{"compound": "CeLaTe6", "space_group": "Amm2", "method": "PET-OMat-S (machine-learned potential)", "remark": "doubtful: it includes the strain energy of another functional's geometry", "ΔHf [eV atom⁻¹]": -1.01}
{"compound": "Ge", "space_group": "P43212", "method": "DFT (PBE)", "volume per atom [Å^3/atom]": 21.6, "experiment": "volume = 20.45 Å³/atom (diffraction)"}
{"compound": "SnSi3Ge4", "space_group": "Amm2", "system": "neutral H interstitial, 32-atom cell, from the pure elements", "method": "r2SCAN meta-GGA", "remark": "doubtful: it includes the strain energy of another functional's geometry", "formation energy [eV]": 1.38}
{"compound": "ReMoS4", "space_group": "Pm, No. 6", "system": "sheet, 2 ML", "method": "r²SCAN+rVV10", "cleaving energy [J/m2]": 0.42}
{"compound": "PbSn3SeS3", "space_group": "P4/mmm, No. 123", "method": "DFT-LDA", "volume per atom [Å^3/atom]": 24.1}
{"compound": "CuZnCdMgO4", "space_group": "Pm, No. 6", "method": "DFT-LDA", "N(E) within ~0.4 eV of EF [states/eV per atom]": 0.378, "spin polarisation in the vicinity of the Fermi level [%]": -48.96, "largest local magnetic moment (spin contribution) [μ_B]": 0.532}
{"compound": "Sn2SiGeS4Se4", "space_group": "C2, No. 5", "method": "MACE-MPA-0 (machine-learned potential)", "ΔHf [eV atom⁻¹]": -0.37}
{"compound": "SnSiGe2", "space_group": "I-42d, No. 122", "method": "DFT (PBEsol)", "theoretical band-gap energy [eV]": 0.36}